Within PET-OMat-S (machine-learned potential), Na3Ag2Cl5 (#12) is found to have an enthalpy of formation of -1.4 eV/atom.

TaNbCrN3 (#44) was studied in GGA-PBEsol, where its density of states within about 0.2 eV of the Fermi energy equals 0.565 states/eV per atom, its degree of spin polarisation around E_F equals 38.96 % and its maximum site-projected spin moment equals 2.419 Bohr magnetons.

Al3PAs2 (P3m1) (at 4 GPa) was studied in SevenNet-l3i5 (machine-learned potential), where its mean atomic volume equals 21 A^3/atom.

Within revPBE, HfMoCN (R3m) is found to have a density of states within about 0.2 eV of the Fermi energy of 0.396 states/eV per atom and an average Fermi velocity of 5.077 10⁵ m/s.

Within MACE-MPA-0 (machine-learned potential), Ti2Pt2GeSi (#160) (+1.6% biaxial strain in the (0001) plane) is found to have a mean atomic volume of 18 A^3/atom.

MgZnO2 (P3m1) (P3m1 order with 12% unlike pairs) was studied in MACE-MPA-0+D3(BJ) (machine-learned potential), where its enthalpy of formation equals -2.2 eV/atom.

In experiments on SnMnO3 (R-3) at ambient pressure, a = 5.359, c = 14.505 Å (diffraction). ilmenite-type SnMnO3 (at 5 GPa) was studied in GGA-PBEsol, where its lattice parameter along the a axis equals 5.322 Å, its c-axis lattice parameter equals 14.15 Å, its theoretical density equals 6.361 g/cc, its mean distance to the closest neighbouring atom equals 2.045 Å, its min. Mn–1NN distance equals 2.067 Å and its largest Mn–ligand distance in the first coordination shell equals 2.273 Å.

MgZnW2O8 (P2) (+0.5% uniaxial strain along [001]) was studied in GGA-PBEsol, where its largest Mg–ligand distance in the first coordination shell equals 2.135 Å and its ⟨ε_⊥⟩ equals -0.158 %.

Within PET-MAD-S 1.6 (machine-learned potential), Ga2PSb (#115) (+0.5% biaxial strain in the (001) plane) (remark: without LO-TO splitting) is found to have a highest-frequency Γ mode without LO–TO splitting of 322 cm⁻¹.

GeSn2 (#164) was studied in GGA-PBE, where its density of states within about 0.2 eV of the Fermi energy equals 0.105 states/eV per atom.

SnSi7 (#115) was studied in GGA-PBEsol, where its mean atomic volume equals 22 A^3/atom.

KTiS2 (#166) (-3% biaxial strain in the (11-20) plane) was studied in MACE-MPA-0 (machine-learned potential), where its strain energy equals 15.14 meV per atom and its mean in-plane stress σ_∥ (positive = tensile) equals -3.982 GPa.

Hf5Al2C3 (#166) (-1.2% uniaxial strain along [11-20]) was studied in GGA-PBE, where its mean atomic volume equals 16 A^3/atom.

Within GGA-PBE, Nb2WMo (#35) (-0.8% uniaxial strain along [100]) is found to have a lattice parameter along the a axis of 3.201 Å, a b of 4.598 Å, a c-axis lattice parameter of 9.165 Å, a theoretical density of 11.46 g/cc, a mean distance to the closest neighbouring atom of 2.746 Å and a min. Mo–1NN distance of 2.701 Å.

wurtzite BP (P63mc) (-1% biaxial strain in the (0001) plane) was studied in LDA, where its m_h* (harmonic average over directions) equals 0.377 mₑ, its strain energy equals 3.525 meV per atom and its mean in-plane stress σ_∥ (positive = tensile) equals -5.080 GPa.

Within SevenNet-0 (machine-learned potential), Zn4Te3Se (#221) is found to have a lowest optical phonon frequency at Γ (imaginary shown as negative) of -98.87 cm⁻¹.

In2PAs (P-4m2) (+3% uniaxial strain along [100]) was studied in MACE-MPA-0 (machine-learned potential), where its strain energy equals 5.144 meV per atom and its longitudinal stress in uniaxial tension (+) or compression (−) equals 1.933 GPa.

Within RPBE, KLaHf2O6 (Amm2) is found to have a CBM effective mass of 0.86 mₑ.

Within GGA-PBEsol, spinel tritin tetranitride (at 3 GPa) is found to have a CBM effective mass of 0.11 mₑ.

HfTa2N3 (#10) was studied in GGA-PBE, where its density of states within about 0.4 eV of the Fermi energy equals 0.366 states/eV per atom.

Within PET-OMAD-S (machine-learned potential), BeZn4Se5 (I-4m2) is found to have a mean atomic volume of 21 A^3/atom.

MoSTe (#160) was studied in GW (G0W0 from PBE), where its calculated minimum direct band gap equals 1.845 eV.

Within GGA-PBEsol, a sheet of CaCuCl4 is found to have a mean distance to the closest neighbouring atom of 2.440 Å, a height difference Δz between the highest and lowest atoms of 2.753 Å, a lattice parameter along the a axis of 3.817 Å, a b of 6.401 Å and a ⟨d⟩ from the Cu site to its 6 NNs of 2.454 Å.

As measured, GeSe (Pnma) has a volume of 22.57 Å³/atom (diffraction). alpha-germanium(II) selenide was studied in rev-vdW-DF2, where its mean atomic volume equals 23 A^3/atom.

Within GGA-PBEsol, Mg3Si (P63/m) is found to have a calculated band-gap energy of 0.0 eV.

HfGeSi2O8 (#71) (on the lattice of HfSnSi2O8) was studied in r²SCAN, where its CBM effective mass equals 0.34 mₑ.

PbHg5Se6 (#156) (on the lattice of PbCd5Se6) was studied in GGA-PBE, where its mean distance to the closest neighbouring atom equals 2.706 Å and its ⟨d⟩ from the Hg site to its 4 NNs equals 2.695 Å.

Within GGA-PBE, Mn2Fe3Co3 (Pmm2) (+2.4% uniaxial strain along [100]) (remark: doubtful) is found to have a calculated band-gap energy of 0.0 eV.

Within PET-OMat-S (machine-learned potential), Fe2PtPd5 (#123) is found to have a mean atomic volume of 15 A^3/atom.

TaN (P-62m) (+3% biaxial strain in the (0001) plane, other dimensions held) was studied in r²SCAN, where its density of states within about 0.2 eV of the Fermi energy equals 0.092 states/eV per atom.

SiGe (#51) (+2.4% biaxial strain in the (100) plane) was studied in PW91, where its lowest optical phonon frequency at Γ (imaginary shown as negative) equals 103.5 cm⁻¹.

Within GGA-PBEsol, SnS (stannous sulfide) (#62) (-0.8% biaxial strain in the (010) plane) (remark: without LO-TO splitting) is found to have a highest-frequency Γ mode without LO–TO splitting of 278 cm⁻¹.